Computed values

Within GGA-PBEsol, AlAsBi4In4 (R3m) is found to have a c44 of 14.66 GPa, a polycrystalline Poisson's ratio ν (Hill average) of 0.327, a polycrystalline longitudinal elastic wave velocity vl of 2.996 km s⁻¹, a transverse acoustic velocity vT in polycrystalline form of 1.518 km s⁻¹ and a θD from elastic constants of 155.3 K. TaFePtPd (I-4m2) (+2% biaxial strain in the (001) plane, other dimensions held) was studied in GGA-PBEsol (remark: without LO-TO splitting), where its maximum zone-center phonon frequency (no LO-TO splitting) equals 171 cm-1. Within DFT-LDA, HfV3N4 (Pmm2) (remark: doubtful: it includes the strain energy of another functional's geometry) is found to have a heat of formation of -1.56 eV per atom. YAu3Ge (P4mm) was studied in GAM, where its DOS within ~0.2 eV of EF equals 0.564 states/eV per atom. Within PET-OMAD-S (machine-learned potential), Ca2Ag (I4/mmm) is found to have a c44 of 15.74 GPa, a polycrystalline Poisson's ratio ν (Hill average) of 0.288, a polycrystalline longitudinal elastic wave velocity vl of 3.634 km s⁻¹, a transverse acoustic velocity vT in polycrystalline form of 1.983 km s⁻¹ and a θD from elastic constants of 212.6 K. Within SevenNet-l3i5 (machine-learned potential), RbF2 (I4/mmm) (+3% uniaxial strain along [100]) is found to have an E_strain of 1.771 meV atom⁻¹ and a stress along the uniaxial loading direction (positive for tension) of 0.954 GPa. Within HISS, Ir3V2 (I4/mmm) is found to have a calculated band gap of 0.00 eV. Al4P2AsSb (R3m) (-1.5% biaxial strain in the (0001) plane) was studied in DFT-LDA, where its calculated band gap equals 0.00 eV. Within r2SCAN+D3(BJ), InLaSi (Pmmm) is found to have a DOS within ~0.2 eV of EF of 0.347 states/eV per atom. Ti5MoCo4 (P4/mmm) (+0.75% biaxial strain in the (110) plane) was studied in r²SCAN (remark: without LO-TO splitting), where its maximum zone-center phonon frequency (no LO-TO splitting) equals 332 cm-1. Cd4MgSe5 (R3m) was studied in PET-MAD-S 1.6 (machine-learned potential), where its min. optical phonon freq. at Γ (imag. as negative) equals 25.37 cm-1. Within GGA-PBEsol, Be3CdSe7Zn3 (R3m) (remark: without LO-TO splitting) is found to have a maximum zone-center phonon frequency (no LO-TO splitting) of 547 cm-1. Hg2Mg4S3Se3 (P3m1) was studied in HSE, where its heat of formation equals -1.06 eV per atom. Within GGA-PBEsol, Mg3S3TeZn (R3m) is found to have a G_VRH of 18.24 GPa, a VRH Young's modulus of 49.25 GPa, a c11 of 83.84 GPa, a c12 of 40.12 GPa and a c13 of 38.89 GPa. Within WC, Ga2BAs2Sb (Imm2) is found to have a V/N of 21.1 Å³/atom. Cu4LaPd (F-43m) was studied in HISS, where its min. optical phonon freq. at Γ (imag. as negative) equals 78.75 cm-1. Within PET-MAD-S 1.6 (machine-learned potential), half-Heusler BiNiY (F-43m) (at 8 GPa) is found to have an orientation-averaged phonon thermal conductivity at 300 K of 10.97 W m-1 K-1 and an orientation-averaged phonon thermal conductivity at 300 K for isotopically pure material of 11.09 W m-1 K-1. Within HSE, double perovskite AlNbO6Sr2 is found to have a calculated band gap of 4.51 eV. SiSe2 (C2221) was studied in GW (G₀W₀@PBEsol), where its calculated band gap equals 3.00 eV. Experiment gives SiSe2 (phase not stated) a band gap of 2.4 eV. AsGaInSb (P4mm) was studied in LDA (VWN), where its calculated band gap equals 0.00 eV. Within PET-OMat-S (machine-learned potential), Ca2Ag6AlGa3 (P-6m2) is found to have a V/N of 20.4 Å³/atom. AlGa3N3Sb (Cm) was studied in GGA-PBEsol, where its min. optical phonon freq. at Γ (imag. as negative) equals 63.38 cm-1. Within r2SCAN+SOC, C2LuTa (R-3m) is found to have a heat of formation of -0.82 eV per atom. ScTe (P6_3/mmc) (at 1.5 GPa) was studied in PET-OMat-S (machine-learned potential), where its V/N equals 25.0 Å³/atom. When ScTe (P63/mmc) at ambient pressure is measured, the volume is 24.71 Å³/atom (293 K, diffraction). Within LAK, V2W (Fmmm) is found to have a DOS within ~0.4 eV of EF of 1.152 states/eV per atom. Within r²SCAN, IrZr2 (I4/mcm) is found to have a heat of formation of -0.74 eV per atom. CoGeSTe (Cm) was studied in HSE, where its DOS within ~0.2 eV of EF equals 0.337 states/eV per atom. Within EAM (force field), Al8Au3Ni (Pm-3m) is found to have a V/N of 19.0 Å³/atom. Na7LiO4 (Imm2) was studied in GGA-PBEsol, where its highest phonon frequency at q = 0 for the cell used in the calculation equals 418.1 cm-1 and its excess enthalpy over a mechanical mixture of P42/mnm Li2O and P42/mnm Na2O equals 24.81 meV atom⁻¹. Within HSE, Ag3Pt (Pm-3m) (+2% biaxial strain in the (111) plane) is found to have a calculated band gap of 0.00 eV. Within RPA@r2SCAN, Sc2SeTe (P6_3/mmc) is found to have a heat of formation of -1.56 eV per atom. Within WC, Br8CaSr3 (I4/mmm) (+3% uniaxial strain along [001]) is found to have a min. optical phonon freq. at Γ (imag. as negative) of 30.87 cm-1.